Simulation summary

crystal & space group & system & theory & average volume per atom [Å^3/atom] & measured \\
\hline
CaAuGa6 & P4/mmm, #123 & external pressure of 20 GPa & r2SCAN meta-GGA & 16.1 & - \\
Rh3Ni3Ru2Al8 & P4/mmm, #123 & - & SevenNet-0 (machine-learned potential) & 13.1 & - \\
MoSnPtS6 & P3m1, #156 & - & r2SCAN+rVV10 & 20.0 & - \\
calcite-type indium orthoborate & - & - & r2SCAN meta-GGA & 10.5 & volume = 10.36 Å³/atom (296 K, diffraction) \\
K2NaZnF6 & I4/m, #87 & - & HSE06 hybrid DFT & 14.6 & - \\
ordered Zn0.5Hg0.5S0.25Se0.75 & P-421m, #113 & - & DFT (PBEsol) & 24.7 & - \\
TlCaSbBr6 & P312, #149 & - & HSE06 hybrid DFT & 38.5 & - \\
Li3VO4 & P2/c & - & r2SCAN meta-GGA & 8.4 & Li3VO4 (Pmn21): volume = 10.65 Å³/atom (diffraction) \\
Au7Ge & Fm-3m, #225 & - & HSE06 hybrid DFT & 17.7 & - \\
PtAg3Cu4 & Pmm2, #25 & -0.75% isotropic strain within the (010) plane & EAM (force field) & 14.3 & - \\
Pb3SnHf2O9 & P4/mmm & at 1.5 GPa & CHGNet 0.3.0 (machine-learned potential) & 14.1 & - \\
SrCu2SiS4 & I-42m & - & PET-OMat-S (machine-learned potential) & 20.1 & - \\
Zr4SnC2Sb & P-6m2, #187 & external pressure of 9 GPa & DFT (PBEsol) & 16.6 & - \\
K2PdHg2Cl8 & C2/m, #12 & +1.5% isotropic strain within the (100) plane & HSE06 hybrid DFT & 30.1 & - \\
Ca2LaTaO6 & R-3, #148 & - & SevenNet-l3i5 (machine-learned potential) & 14.8 & - \\
ordered InSnSb0.25P0.75 & P-43m, #215 & - & r2SCAN meta-GGA & 28.4 & - \\